Calculated properties

- 19H-SiC in P3m1, +1.5% biaxial strain in the (0001) plane: PET-MAD-S 1.6+D3(BJ) (machine-learned potential) energy relative to the unstrained structure 7.810 meV atom⁻¹, direction-averaged in-plane stress σ_ip (positive for tension) 7.932 GPa
- gallium aluminum arsenide GaAlAs2 in No. 156: PBE+D3(BJ) volume per atom 23.0 Å³/atom
- TiSi2O6 in No. 21: r2SCAN volume per atom 15.6 Å³/atom
- Li3P in Fm-3m: PW91 volume per atom 13.5 Å³/atom; vs measured: Li3P (P63/mmc): volume 14.63 Å³/atom (167 K, diffraction)
- Al2PSb in P3m1, -1% uniaxial strain along [11-20]: PBEsol ⟨ε_⊥⟩ 0.247 %
- CuAu-ordered InGaSb2 in P-4m2, -1% biaxial strain in the (001) plane: PBEsol energy relative to the unstrained structure 1.448 meV atom⁻¹, direction-averaged in-plane stress σ_ip (positive for tension) -0.718 GPa
- CuAu-I ordered InGaAs2: r2SCAN volume per atom 25.5 Å³/atom
- GaAl2Cr6MgAs3 in No. 187: LDA average DOS within approximately ±0.4 eV of the Fermi level 0.741 states/eV per atom
- Ta2VN3 in P3: r2SCAN average DOS within approximately ±0.4 eV of the Fermi level 0.169 states/eV per atom
- Mo2Se3Te in No. 156, -1.5% uniaxial strain along [0001]: GW (G0W0@PBE) computed E_g^dir 1.420 eV; vs measured: Mo2Se3Te (alloy, P63/mmc): optical gap 1.42 eV (1 layer, photoluminescence peak)
- Hg3S2Te in No. 5, +3.6% biaxial strain in the (100) plane: PBE+D3(BJ) energy relative to the unstrained structure 8.109 meV atom⁻¹, direction-averaged in-plane stress σ_ip (positive for tension) 1.224 GPa
- Y4PO4I in No. 12: r2SCAN volume per atom 18.4 Å³/atom